First-principles data

Within PBE, monoclinic GeSi3 (P21/m) is found to have a theoretical bandgap energy of 0.30 eV.
tetragonal Sn2CTe2 (I4/mmm) was studied in PBE, where its theoretical bandgap energy equals 0.00 eV.
trigonal SiGe (P-3m1) was studied in HSE03, where its theoretical bandgap energy equals 0.62 eV. Experimentally, Si0.5Ge0.5 (alloy, amorphous) has an optical gap of 1.45 eV (film, hydrogenated a-Si,Ge:H, about 50 at.% Ge, glow discharge, Tauc plot).
Within r²SCAN, rhombohedral ScAlO3 (R3c) is found to have a theoretical bandgap energy of 5.26 eV.
Within PBE0@PBE, orthorhombic GeC3 (Pmm2) is found to have a theoretical bandgap energy of 1.91 eV.
Within r²SCAN, tetragonal HfGe3O8 (P-42m) is found to have a theoretical bandgap energy of 2.48 eV.
A sheet of MoSSe was studied in HSE06, where its theoretical bandgap energy equals 2.24 eV.
cubic Cs2SeBr6 (Fm-3m) was studied in HSE06@PBE, where its theoretical bandgap energy equals 2.66 eV.
A 2D form of SnPtS4 (ε = +3% along the shortest lattice translation, zero transverse strain) was studied in PBEsol, where its theoretical bandgap energy equals 1.29 eV.
tetragonal SrAl2ZrO6 (I-42m) was studied in r²SCAN, where its theoretical bandgap energy equals 3.24 eV.
rhombohedral NaInO2 (R-3m) (ε = +2% along [11-20], all other strain components zero) was studied in LAK, where its theoretical bandgap energy equals 2.75 eV. In the lab, unstrained NaInO2 (rhombohedral delafossite, R-3m) shows a band gap of 3.9 eV (powder, diffuse reflectance spectroscopy).
Within RPBE, Sc3LaO6 (R3) is found to have a theoretical bandgap energy of 4.19 eV.
Within PW91, a 2D form of Ti2S3Se (cell parameters taken from Hf2S3Se) is found to have a theoretical bandgap energy of 0.58 eV.
trigonal RhPt2 (P-3m1) was studied in PBE, where its theoretical bandgap energy equals 0.00 eV.
Within SCAN, orthorhombic TaVNbCN2 (Amm2) (under biaxial strain of +3% in the (010) plane, other dimensions fixed) is found to have a theoretical bandgap energy of 0.00 eV.
A-type Nd2O3 ((0001)-plane biaxial strain: +0.5%) was studied in PBEsol, where its theoretical bandgap energy equals 0.00 eV. In the lab, unstrained Nd2O3 (P-3m1) shows a band gap of 4.4 eV (optical measurement).
Within r²SCAN, orthorhombic BaPbZr2O6 (Pmm2) is found to have a theoretical bandgap energy of 3.89 eV.
Within PBE+D3(BJ), alpha-quartz SiO2 (P3221) is found to have a theoretical bandgap energy of 5.75 eV. Experimentally, SiO2 (P3221) has a band gap of 9.0 eV (quartz, approximate).
monoclinic CoPd3GeSi3 (Pm) (under biaxial strain of +2% in the (001) plane, other dimensions fixed) was studied in LDA, where its theoretical bandgap energy equals 0.00 eV.
Within revTPSS, rhombohedral PdNi (R-3m) ((0001)-plane biaxial strain: +0.75%) is found to have a theoretical bandgap energy of 0.00 eV.
alpha-NaOH (Cmcm) (uniaxial [100] strain of -1.5%) was studied in PBE, where its theoretical bandgap energy equals 2.82 eV.
Within HSE03, orthorhombic HfGe2SiO8 (Cmm2) is found to have a theoretical bandgap energy of 3.90 eV.
cubic ZnF2 (Fm-3m) was studied in GW (G₀W₀@PBE), where its theoretical bandgap energy equals 5.78 eV. In the lab, ZnF2 (P42/mnm) shows a band gap of 7.0 eV.
Within PBEsol, monoclinic HfZr4V2N7 (Cm) is found to have a theoretical bandgap energy of 0.00 eV.
Within HSE06, orthorhombic Cr2OSI2 (Pmm2) is found to have a theoretical bandgap energy of 1.52 eV.
monoclinic SnSiGe2 (Cm) (uniaxial [100] strain of +2%) was studied in LDA, where its theoretical bandgap energy equals 0.00 eV.
trigonal MgGeN2 (P3m1) was studied in HSE06, where its theoretical bandgap energy equals 1.28 eV. In experiments on MgGeN2 (Pna21), the band gap is 4.28 eV (film, optical transmittance).
hexagonal Na2Se (P63/mmc) was studied in HSE06, where its theoretical bandgap energy equals 1.96 eV.
orthorhombic SnSiO4 (Cmmm) ((001)-plane biaxial strain: +1.5%) was studied in HSE06, where its theoretical bandgap energy equals 3.43 eV.
Within PBE, rhombohedral Li2TaNbO6 (R-3) (+1.12% shear deformation between [11-20] and [1-100]) (remark: doubtful: the k-points may have missed a band edge, or a crossing of bands) is found to have a theoretical bandgap energy of 2.79 eV.
Within HSE06, cubic K3NaLi4S4 (P-43m) (cell parameters taken from NaAg3Li4S4) is found to have a theoretical bandgap energy of 4.83 eV.
GaAlTeO6 (P-421m) was studied in LDA, where its theoretical bandgap energy equals 1.18 eV.